formula  space group  case  experiment  theory  remark  E_vac − E_VBM [eV]
monoclinic ZrHf₂Se₆  C2/m  isolated sheet, 2-layer  -  rev-vdW-DF2  -  5.64
monoclinic ordered PtS₀.₄Se₁.₆  C2/m  isolated sheet, 2-layer  -  optB88-vdW  -  5.21
GaAl2P2As  P3m1  (11-20) surface, 7.8 Å film  -  HSE06@PBE  -  5.90
Ga3PAsSb  P3m1  (11-20) surface, 6.1 Å film  -  PBEsol  -  5.00
1T-HfS₂  P3̄m1  isolated sheet, 4-layer  -  PBE  -  6.49
rhombohedral ordered Ga₀.₆Al₀.₄As  R3m  (112̄0) face, film thickness 4.1 Å  -  PBE  -  5.40
KMgBi  -  (100) film, about 7 Å thick (on the ordered crystal's own axes)  -  PBE+rVV10L  -  3.64
monoclinic Al₂Ga₂P₃As  Cm  (010) face, film thickness 5.9 Å  -  HSE06@PBE  -  5.92
monoclinic PtZrS₂Se₂  Pm  isolated sheet, 1-layer  -  r²SCAN+D3(BJ)  doubtful  5.71
24H-CdI₂  -  isolated sheet, 4-layer  -  SCAN  -  6.59
α-SnSe  Pnma  sheet, 3 layers  SnSe (orthorhombic (GeS-type, Pnma)): ionisation energy 4.92 eV ((100) face, XPS secondary cut-off)  LAK  -  4.45
rhombohedral ordered AlAs₀.₅Sb₀.₅  R3m  (112̄0) face, film thickness 12.6 Å  -  PBEsol  -  4.97
chalcopyrite ZnSnP2  I-42d  (110) surface, 6.0 Å film  ZnSnP2 (I-42d): ionisation energy 5.2 eV  HSE06@PBE  -  5.61
monoclinic ordered Bi₂S₁.₅Te₁.₅  Cm  (010) face, film thickness 8.4 Å  -  RPBE+D3  -  4.76
BiSb₃Te₆  -  isolated sheet  -  PBE+D3  -  4.83
rhombohedral GdNaSSe  R3m  (112̄0) face, film thickness 4.1 Å  -  PBEsol  -  5.33
TiO2  Pnma  (001) surface, 4.5 Å film  TiO2 (P42/mnm): ionisation energy 7.36 eV (single crystal, (001) face, photoelectron spectroscopy)  PBE  -  6.35
hexagonal Hg₃AsSe₄I  P6₃mc  isolated sheet, 1-layer  -  PBE+D3(BJ)  doubtful  5.71
α-V₂O₅  Pmmn  (010) face, film thickness 5.8 Å  -  LDA  -  6.93
hexagonal ZrSiC₂  P6₃mc  (112̄0) face, film thickness 8.2 Å  -  PBEsol  -  3.71
wurtzite InP  -  (112̄0) face, film thickness 4.1 Å  InP (F-43m): ionisation energy 5.7 eV (sum of gap and electron affinity)  r2SCAN  -  5.79
GaSe  -  isolated sheet  -  PBEsol  -  5.87
trigonal ZnCdSrAs₂  P3m1  (112̄0) face, film thickness 8.6 Å  -  LDA  -  4.15
rhombohedral CdPbSeTe  R3m  (112̄0) face, film thickness 6.4 Å  -  PBEsol  -  4.86